crystal  space group  case  functional  V/N [Å³ per atom]  experiment
W3MoS8  P-6m2  -1.5% biaxial strain in the (0001) plane  PBE+D3(BJ)  17.0  -
Li1 Na5 S6  Amm2  at 1 GPa  PET-OMat-S+D3(BJ) (machine-learned potential)  19.8  -
hexagonal CdS  -  -  DFT-PBEsol  24.6  volume 25.12 Å³/atom (diffraction)
O4 Ti1 V1  Cmmm  -  DFT-PBEsol  10.1  -